Compound  Space group  Case  experimental value  Functional  Result
hafnium trisulfide  P21/m, no. 11  under uniaxial strain of -3% in the [010] direction  HfS3 (monoclinic ZrSe3-type, P21/m): smallest direct gap = 2.3 eV (nanostructure, UV-vis-NIR absorption)  HSE06+D3(BJ)  calculated lowest direct band-gap energy E_dir 1.774 eV
gallium(III) sulfide  R-3c, no. 167  -  Ga2S3 (Cc): band gap = 2.8 eV  CAM-B3LYP  calculated lowest direct band-gap energy E_dir 4.157 eV
SnPb2BaTe4  P2/m, no. 10  -  -  optPBE-vdW  calculated lowest direct band-gap energy E_dir 0.876 eV
ordered GeS1.5Se0.5  Pm, no. 6  in the Hf2S3Se lattice  -  HSE06 hybrid DFT  calculated lowest direct band-gap energy E_dir 1.151 eV
GaAlAg2S4  I-4, no. 82  -  -  HSE06 hybrid DFT  calculated lowest direct band-gap energy E_dir 2.710 eV
2H-SiC  P63mc  +2.4% uniaxial strain along [1-100]  unstrained SiC (3C, F-43m): smallest direct gap = 6.0 eV (298 K)  HSE06 hybrid DFT  calculated lowest direct band-gap energy E_dir 4.903 eV
InB3N4  P-43m, no. 215  -  -  LAK  calculated lowest direct band-gap energy E_dir 4.085 eV
Ga2Ag2S3Te  C2, no. 5  biaxial ε∥ = +0.75%, (010) plane  -  revPBE0  calculated lowest direct band-gap energy E_dir 2.601 eV; strain-induced change in total energy 0.542 meV atom⁻¹; mean in-plane normal stress in the tension-positive convention 0.473 GPa
BaSnF6  Fm-3m  -  -  GGA-PBEsol  calculated lowest direct band-gap energy E_dir 5.860 eV
ordered Mg0.5Cd0.5Te  R3m, no. 160  under uniaxial strain of -3% in the [0001] direction  -  HSE06 hybrid DFT  calculated lowest direct band-gap energy E_dir 2.081 eV; strain-induced change in total energy 4.837 meV atom⁻¹; uniaxial stress (+ tensile, − compressive) -1.449 GPa
Ir2ZnS4  Fd-3m, no. 227  -  -  SCAN0  calculated lowest direct band-gap energy E_dir 3.095 eV
RbKAuAs  P21/m  -0.75% biaxial strain in the (010) plane  -  GGA-PBEsol  calculated lowest direct band-gap energy E_dir 0.875 eV